How well do first-principles methods describe C18H16O4S2 (P21/c)?

Volume
- calculated, r2SCAN+D3(BJ): 9.869 Å³/atom
- calculated, HSE06+D3: 10.13 Å³/atom
- calculated, DFT-LDA: 9.149 Å³/atom
- calculated, rVV10: 9.828 Å³/atom
- calculated, PET-OMAD-S+D3(BJ) (machine-learned potential): 9.623 Å³/atom
- measured: 10.39 Å³/atom (293 K, diffraction)